Computed values

Crystal; Symmetry; Case; Theory; Volume per atom [Å³/atom]; experimental value
ordered In0.4Ga0.2Al0.4N; R3m; -; DFT-LDA; 12; -
CuPt-ordered In0.5Ga0.5Sb; -; -; PET-OMAD-S+D3(BJ) (machine-learned potential); 30; -
BAl3PSbAs2; Amm2; -; PET-OMat-S (machine-learned potential); 22; -
Co2Pd2SiGe; P-6m2; at 4 GPa; DFT (PBE); 13; -
cubic Laves phase V2Zr; -; -; DFT (PBE); 17; volume = 17.15 Å³/atom (diffraction)
In2PI; R3m; -; PET-OMAD-S+D3(BJ) (machine-learned potential); 31; -
beryllium chloride (BeCl2); P-3m1; -; rev-vdW-DF2; 17; BeCl2 (Ibam): volume = 22.58 Å³/atom (diffraction)
Ni3PtSi8; R-3m; -; MACE-MPA-0 (machine-learned potential); 14; -
Zn4Te3O; P-43m; -; DFT (PBE); 24; -
RuZrSr2O6; I4/m; -1.6% (100) biaxial strain; MACE-MPA-0 (machine-learned potential); 13; -
ordered Hf0.5Zr0.5C; P4/mmm; -; DFT-LDA; 12; -
HfSi5N8; Pm; -; PET-OMat-S (machine-learned potential); 12; -
antiperovskite AlMn3N; Pm-3m; -; DFT (PBE); 11; -
Al2GaP2As; Imm2; -; PET-MAD-S 1.6 (machine-learned potential); 21; -
PtIrO4; P-3m1; +0.8% (0001) biaxial strain; r2SCAN+rVV10; 12; -
ordered In0.6Ga0.4P0.4As0.6; R3m; +0.5% (0001) biaxial strain; SevenNet-0 (machine-learned potential); 26; -